We ran r2SCAN meta-GGA on a neutral vacant Si site (Va_{Si}) in beta-silicon nitride (supercell of 28 atoms) (remark: doubtful) and found that its total spin magnetic moment of the cell is 4 μ_B.
We ran DFT-LDA on GST124 (space group R3m, rhombohedral) and found that its theoretical max. energy gap near EF is 0.273 eV and its theoretical energy gap between occupied and unoccupied states is 0.273 eV.
When a substitutional Sb impurity at the Te site (Sb_{Te}) (site 3 of 3) in ordered Mg0.5Zn0.5Se0.25Te0.75 (space group Pm, monoclinic) (biaxially strained by +2% in (001) (hexagonal {0001}), doped at 1 in 12) is calculated with HSE06 hybrid DFT (remark: doubtful), the theoretical max. energy gap near EF is 1.044 eV, the total spin magnetic moment of the cell is 0.015 μ_B and the highest spin moment of any atom is 0.003 μ_B.
We ran PET-OMat-S (machine-learned potential) on the (110) surface plane of herzenbergite (tin monosulfide) (7.6 Å thick film) and found that its E_surf is 0.3 J m-2.
When gamma-aluminum hydride is calculated with DFT (PBEsol), the unit-cell parameter a is 5.406 Å, the lattice constant b is 7.323 Å, the unit-cell parameter c is 5.728 Å, the mass per unit volume is 1.318 g/cc, the avg. NN distance rNN is 1.710 Å and the smallest interatomic separation is 1.687 Å. In the lab, it shows a = 5.381, b = 7.356, c = 5.775 Å (293 K, diffraction, on the paper's own axes). In the lab, AlH3 (α, R-3c) shows a density of 1.477 g/cm³.
When a sheet of Mo2S3Se (space group Pm) (1 layer) is calculated with HSE06@PBE, the EA is 3.6 eV.
We ran r2SCAN meta-GGA on a neutral vacant Si site (Va_{Si}) (site 1 of 7) in ordered Sn0.3Si0.7 (space group Cm, monoclinic) (supercell of 30 atoms) and found that its mean radial displacement of the defect's first coordination shell (positive outward) is -0.576 Å and its maximum host-atom displacement is 2.128 Å.
When Hg substituting for Ga (site 2 of 4) in Ga4B2P5Sb (space group P3m1) (1 in 16) is calculated with MACE-MPA-0 (machine-learned potential), the ΔE_sub is 2.0 eV.
When the (11-20) surface plane of ordered In0.5Al0.5As0.5Sb0.5 (space group R3m, rhombohedral) (8.6 Å thick film) is calculated with optB88-vdW, the theoretical Eg is 0.9 eV.
When the (11-20) surface of YLuO3 (space group P-3m1) (7.2 Å film) is calculated with DFT (PBE), the VBM depth below vacuum is 4.4 eV.
We ran WC on a (111) surface slab of chromium (ca. 11 Å thick, outermost chromium exchanged for manganese) and found that its electronic density of states near the Fermi level (within about 0.2 eV) is 0.824 states/eV per atom.
When a substitutional La impurity at the Lu site (La_{Lu}) (13-fold site) in lutetium telluride (Lu8Te) (space group P-62m, hexagonal) (substituted fraction x = 1/24) is calculated with DFT (PBE), the electronic density of states near the Fermi level (within about 0.4 eV) is 1.081 states/eV per atom.
We ran DFT (PBE) on the (0001) surface plane of ordered Si0.5Ge0.5 (space group R-3m, rhombohedral) (H-terminated 6.5 Å slab) and found that its centre-to-centre vertical distance between the film's highest and lowest atoms other than hydrogen is 3.906 Å and its shortest distance between non-H atoms is 2.356 Å.
When germanium diselenide (space group C2/c, monoclinic) is calculated with r2SCAN+D3(BJ), the unit-cell parameter a is 8.102 Å, the lattice constant b is 9.375 Å, the unit-cell parameter c is 6.153 Å, the mass per unit volume is 4.386 g/cc, the avg. NN distance rNN is 2.371 Å and the average distance from Ge to its 4 nearest neighbors is 2.371 Å. When GeSe2 (orthorhombic) is measured, the density is 4.345 g/cm³.
We ran PBE+D3(BJ) on neutral O in an interstitial position (O_{i}) in pyrite-type CdSe2 (space group Pa-3, cubic) (supercell of 24 atoms) and found that its theoretical max. energy gap near EF is 0.704 eV and its theoretical energy gap between occupied and unoccupied states is 0.704 eV.
We ran DFT (PBEsol) on Ga6As5N (space group P31m) and found that its enthalpy of formation is -0.3 eV atom⁻¹.